Simulation summary

Compound & Symmetry & Theory & Remark & Result & measured \\
\hline
alpha-quartz silica & - & DFT-r2SCAN & - & electron density-of-states effective mass 0.50 m_e; smallest principal value of the conduction-band effective mass tensor 0.50 m_e; heaviest principal electron mass 0.51 m_e; energy separation to the next conduction band at the CBM 3.49 eV; m*$_{DOS}$,h 11.70 m_e; effective hole mass m$_h$* along the direction of smallest mass 2.43 m_e & SiO2 (amorphous): electron mass = 0.5 m_e (film, tunnelling effective mass, thermally grown thin oxide, Fowler-Nordheim tunnelling) \\
Na$_4$CdSb$_2$ & R$\bar{3}$m & r2SCAN+rVV10 & - & atomic volume 33 Å^3/atom & - \\
YTiNbO$_6$ & P2$_1$2$_1$2$_1$ & r2SCAN, of the electrons alone, at long wavelengths & - & optical index n 2.311; optical birefringence 0.158 & - \\
lithium metaplumbate (Li$_2$PbO$_3$) & C2/m & r2SCAN, of the electrons alone & - & optical index n 2.065; optical birefringence 0.200 & - \\
CaMnSn & P4/nmm & r2SCAN+rVV10 & - & electron density-of-states effective mass 1.29 m_e; smallest principal value of the conduction-band effective mass tensor 0.56 m_e; heaviest principal electron mass 0.87 m_e; energy separation to the next conduction band at the CBM 0.13 eV; m*$_{DOS}$,h 1.55 m_e; effective hole mass m$_h$* along the direction of smallest mass 0.31 m_e & - \\
VTcO$_6$ & P1 & DFT-r2SCAN & without LO-TO splitting & highest phonon wavenumber at q = 0 (without LO–TO splitting) 1000 cm⁻¹ & - \\
Li$_2$MgPH & P4/mbm & r2SCAN+rVV10 & - & decomposition energy (negative if stable) 91 meV per atom & - \\
FrUTaO$_6$ & P2/c & DFT-r2SCAN & - & mass density 7.73 g/cm3; decomposition energy (negative if stable) -37 meV per atom & - \\
PtTl2Bi2 & P4bm & r2SCAN+rVV10 & - & magnetic moment 0.0 μB/atom & - \\
KHSe & R3m & DFT-HSE06 & - & theoretical energy gap 3.8 eV & - \\
Sr$_2$Ca$_2$SnSe$_5$ & C2 & DFT-HSE06 & - & theoretical minimum direct energy gap 2.37 eV & - \\
CsCu$_6$P$_2$ & P4/mmm & r2SCAN+rVV10 & - & formation energy -0.2 eV/atom & - \\
ThAg$_2$As$_2$ & R$\bar{3}$m & DFT-HSE06 & without LO-TO splitting & highest phonon wavenumber at q = 0 (without LO–TO splitting) 180 cm⁻¹ & - \\
YFe$_2$Al$_2$ & I4/mmm & DFT-r2SCAN & - & formation energy -0.1 eV/atom & - \\
Rh$_8$Cu$_3$AlSn$_4$ & Pm$\bar{3}$m & DFT-r2SCAN & - & formation energy -0.5 eV/atom & - \\
lutetium disilicide (LuSi$_2$) & Cmcm & DFT-r2SCAN & - & mass density 6.92 g/cm3; decomposition energy (negative if stable) 75 meV per atom; crystal binding energy relative to isolated atoms 5.05 eV/atom; DOS(E$_F$) 0.37 per eV per atom & LuSi2 (phase not stated): density = 7.81 g/cm³ (X-ray density) \\
RbBa$_2$BiO & P4/mmm & r2SCAN+rVV10 & - & formation energy -1.7 eV/atom & - \\
PdAsP & P$\bar{1}$ & HSE06, on the structure from r2SCAN+rVV10, of the electrons alone, at long wavelengths & - & HSE06-calculated refractive-index anisotropy Δn 0.656; refractive index n (HSE06) 4.117 & - \\
protactinium monoxide (PaO) & Fm$\bar{3}$m & DFT-r2SCAN & - & magnetic moment 0.3 μB/atom & - \\
Sr2AgAu & Amm2 & DFT-r2SCAN & - & formation energy -0.6 eV/atom & - \\
InIO$_4$ & Cmcm & r2SCAN+rVV10 & - & bulk modulus B 109 GPa & - \\
RbLiBr$_2$ & Cmc2$_1$ & DFT-r2SCAN & - & formation energy -1.9 eV/atom & - \\
Th$_2$N$_2$ClF & P4mm & r2SCAN+rVV10 & - & formation energy -2.7 eV/atom & - \\
MgZn$_3$O$_4$ & Pmn2$_1$ & r2SCAN+rVV10 & - & theoretical energy gap 1.9 eV & Mg0.25Zn0.75O (alloy, wurtzite, P63mc): band gap = 3.8 eV (film, 300 K, optical absorption) \\